formula, symmetry, case, functional, result, experiment
rhombohedral CdPb4STe4(11-20) slab, R3m, 4.4 Å thin film, hybrid DFT (HSE06), calculated smallest direct gap 1.944 eV, -
Heusler AlNbRu2, -, "neutral ruthenium vacancy (V_Ru), 32-atom supercell, referenced to the pure elements", DFT (PBE), defect formation energy 2.52 eV, -
trigonal CoIrRu, P3m1, "neutral ruthenium antisite on the cobalt site (Ru_Co), periodic cell with 27 atoms", DFT (LDA), mean outward shift of the defect site's first shell of neighbours 0.010 Å; largest shift of a host atom 0.040 Å, -
chalcopyrite magnesium silicon arsenide, -, "tellurium-on-arsenic substitution (Te_As), on 1 of 16 sublattice sites", PET-OMAD-S+D3(BJ) (machine-learned potential), substitution energy 0.27 eV, -
rhombohedral CoPd2RuSi8, R-3m, -, DFT (r2SCAN), volume 14.7 Å³/atom, -
orthorhombic CoDySi, Pnma, -, DFT (PBE), lattice constant a 6.944 Å; lattice constant b 4.209 Å; lattice constant c 6.739 Å; density 8.414 g/cm³; mean distance to the nearest neighbour 2.509 Å; shortest distance between two atoms 2.348 Å, "a = 6.866, b = 4.158, c = 7.086 Å (diffraction, on the paper's own axes)"
orthorhombic GeS, Pnma, "sheet, 1 layer", DFT (LDA), ionization energy 5.18 eV, "GeS (orthorhombic (GeS-type, Pnma)): ionisation energy = 5.7 eV (photoemission)"
trigonal AlCu2GaO4, P-3m1, -, hybrid DFT (HSE06), calculated smallest direct gap 3.978 eV, -